Calculated properties

According to DFT-PBE, the (001) surface of beta-MoB [Cmcm] (9.2 Å film) has a density of states within about 0.2 eV of the Fermi level of 0.640 states/eV per atom.
According to DFT-PBE, the α-copper indium diselenide (1 1 0) surface (8.3 Å thick film) has a mean distance to the nearest neighbour of 2.442 Å, a distance between the film's outermost nuclei of 6.712 Å and a shortest distance between two atoms of 2.341 Å.
According to DFT-r2SCAN, NbTiS4 [Pmn21] has a volume of 19.5 Å³/atom.
According to DFT-PBEsol, CoPd [R-3m] has a volume of 12.7 Å³/atom.
According to DFT-PBEsol, the cubic MoRuSi (1 1 0) surface [#216] (4.1 Å thick film) has a theoretical band gap of 0.00 eV.
At the DFT-r2SCAN level, a neutral Te interstitial in WSTe [P3m1] (36-atom cell) shows a density of states within about 0.4 eV of the Fermi level of 0.075 states/eV per atom.
At the DFT-PBE level, the orthorhombic ordered Ge0.5Sn0.5O2 (0 1 0) surface [#65] (9.8 Å thick film) (remark: doubtful: it includes the strain energy of another functional's geometry) shows a surface energy of 1.03 J/m2.
At the AM05 level, orthorhombic magnesium silicon nitride [#33] (remark: doubtful: it includes the strain energy of another functional's geometry) shows a formation energy of -1.31 eV/atom.
At the DFT-PBE level, trigonal ordered Sc0.5In0.5N [#156] shows an elastic constant C33 of 163.1 GPa, an elastic constant C44 of 47.39 GPa, a Poisson's ratio (Hill average) of 0.335, a longitudinal speed of sound in a polycrystal of 6.162 km/s, a transverse speed of sound in a polycrystal of 3.071 km/s and an elastic Debye temperature of 413.7 K.
At the LAK level, rhombohedral B2CSe [#160] shows a mean electron effective mass of 0.52 m_e.
At the DFT-PBE level, the trigonal KTlBr2 (11-20) surface [#164] (9.0 Å thick film) shows an ionization energy of 5.43 eV.
According to DFT-r2SCAN, the orthorhombic MoSi2C3 (0 1 0) surface [#44] (19.2 Å thick film) has a density of states within about 0.2 eV of the Fermi level of 0.354 states/eV per atom.
At the DFT-PBEsol level, the trigonal CSi2 (11-20) surface [#156] (9.6 Å thick film) shows a mean distance to the nearest neighbour of 1.937 Å, a distance between the film's outermost nuclei of 9.225 Å and a shortest distance between two atoms of 1.785 Å.
At the PET-OMat-S (machine-learned potential) level, L10 NiFe shows a volume of 11.2 Å³/atom. Measurements on NiFe (P4/mmm) find a volume of 11.49 Å³/atom (diffraction).
At the SevenNet-0 (machine-learned potential) level, CsKZnS2O6 [R3m] shows a formation energy of -1.56 eV/atom.
According to DFT-PBE, the rhombohedral ordered In0.5Ga0.5N (11-20) surface [#160] (6.8 Å thick film) has a surface energy of 1.23 J/m2.
According to DFT-r2SCAN, a Bi_Pb center in tetragonal ordered PbHf0.5Ti0.5O3 [#107] (doped with 12.5% bismuth) has a lattice constant a of 5.689 Å, a lattice constant c of 8.305 Å, a mean distance from the doped site to its 8 nearest neighbours of 2.604 Å and a change in volume per atom of 0.466 %.
According to DFT-PBE, a neutral Va_H center in cubic nickel hydride [#225] (supercell of 32 atoms) has a density of states within about 0.4 eV of the Fermi level of 0.543 states/eV per atom.
According to DFT-PBE, the (110) surface of CoNiB [Fmmm] (5.4 Å film) has a work function of 4.72 eV.
At the PET-OMat-S (machine-learned potential) level, a neutral C interstitial in TiPdGe [P31m] (27-atom cell, from the pure elements) shows a formation energy of 1.50 eV.
At the MACE-MPA-0 (machine-learned potential) level, a neutral Ge_Sn center (site 1 of 2) in orthorhombic ordered Sn0.5Ge0.25Si0.25O2 [#47] (24-atom host supercell, chemical potentials taken from the elemental phases) shows a formation energy of 0.03 eV.
At the DFT-PBEsol level, tetragonal ordered Cs0.5Rb0.5Cl [#123] shows a bulk modulus of 16 GPa.
At the DFT-PBE level, rhombohedral ZnAl [#166] shows a lattice constant a of 2.871 Å and a lattice constant c of 13.36 Å.
At the DFT-PBEsol level, the tetragonal RhAuPb4 (1 0 0) surface [#97] (10.4 Å thick film) shows a theoretical band gap of 0.00 eV.